According to PBEsol, potassium sodium aluminum fluoride (K2NaAlF6) [#225] (+1% equibiaxial strain in (111)) has an ε(0) of 8.
At the SevenNet-l3i5 (machine-learned potential) level, WO3 [Pm-3m] (-0.8% uniaxial strain along [001]) shows a strain energy E_s of 1.724 meV/atom and a stress along the uniaxial loading direction (positive for tension) of -4.850 GPa.
According to GLLB-SC, ordered Ba0.5Sr0.5HfO3 [#123] (+2.25% shear, axes [001] and [110]) (remark: doubtful: the result may have an error that comes from the set-up or the analysis) has an average electron effective mass of 0.56 m0.
At the PBE level, In2AlAs2Sb [#44] (-1.2% equibiaxial strain in (010)) shows a strain energy E_s of 2.689 meV/atom and a ⟨σ_∥⟩ (tension positive) of -1.215 GPa.
According to r2SCAN, RePBr [#187] has an average DOS within approximately ±0.2 eV of the Fermi level of 0.817 states/eV per atom.
At the MACE-MPA-0 (machine-learned potential) level, iron manganese nickel boride (Fe3MnNi2B6) [#38] shows a shear modulus (VRH average) of 141.8 GPa and a Young's modulus (Voigt–Reuss–Hill average) of 349.6 GPa.
According to rVV10, SnMoS3Se [P3m1] (at 6 GPa) has a relative volume variation of -10.42 %.
According to PBE, zirconium niobium oxide (ZrNbO2) [#174] has a calculated density of 7.231 g/cc, a mean nearest-neighbour distance of 2.160 angstrom, a cell length a of 5.100 angstrom, a length of lattice vector c of 6.610 angstrom and a mean Nb-site bond distance (CN = 6) of 2.250 angstrom.
According to PBEsol, rocksalt AgCl [#225] has a shear modulus (VRH average) of 7.78 GPa, a Young's modulus (Voigt–Reuss–Hill average) of 22.32 GPa, a stiffness matrix element C11 of 77.46 GPa, a stiffness matrix element C12 of 45.75 GPa and a stiffness matrix element C44 of 4.62 GPa. In the lab, it shows a shear modulus of 8.03 GPa (isotropic average of measured elastic constants), a Young's modulus of 20 GPa, a C11 of 59.85 GPa (NaCl type, single crystal, 300 K, adiabatic), a C12 of 36.2 GPa (single crystal, 293 K, ultrasonic) and a C44 of 6.2 GPa (295 K).
According to PET-OMAD-S (machine-learned potential), SrHf5 [P2/m] has a lowest ω_opt(Γ) (< 0 if imaginary) of 40.77 1/cm.
According to PET-OMat-S (machine-learned potential), Si2CGe [#115] (-2% equibiaxial strain in (001)) has a cell volume per atom of 15 Å3/atom.
According to PBEsol, CoCO3 [#167] has a largest single-site spin moment (m_max) of 2.442 μ_B.